Computed values

With HSE06, we obtain for SrAgZn2Si2 in P-3m1 an average volume per atom of 19.7 Å³/atom.

With SevenNet-l3i5+D3(BJ) (machine-learned potential), we obtain for AgBiOSe in P4/nmm, no. 129 (ε_biax = +1.5% in the (110) plane) an average volume per atom of 19.0 Å³/atom.

Calculations on MgMoCl6 in R-3, no. 148 with HSE06 yield an average volume per atom of 23.4 Å³/atom.

Calculations on full-Heusler HfCo2Ga (under uniaxial strain of -3% in the [111] direction) with PBEsol yield an average volume per atom of 13.0 Å³/atom.

Calculations on CuScO2 in C2/m, no. 12 with PBEsol yield an average volume per atom of 12.6 Å³/atom. As measured, CuScO2 (P63/mmc) has a volume of 12.79 Å³/atom (250 K, diffraction).

With MACE-MPA-0 (machine-learned potential), we obtain for Sc3As2Bi in P-3m1, no. 164 an average volume per atom of 22.6 Å³/atom.

Calculations on BeGaB in F-43m, no. 216 with r2SCAN yield an average volume per atom of 10.3 Å³/atom.

Calculations on Ta2Se3 in P21/m, no. 11 (ε_biax = -1.2% in the (100) plane) with PBEsol yield an average volume per atom of 19.1 Å³/atom.